How well do first-principles methods describe U2N3 (P-3m1)?

Lattice constant a. Calculations give 3.659 Å with DFT (PBEsol). Experiment gives 3.69 Å (hexagonal), 3.698 Å (hexagonal, La2O3 type), 3.7 Å (β, La2O3 type, neutron diffraction) and 3.696 Å (diffraction).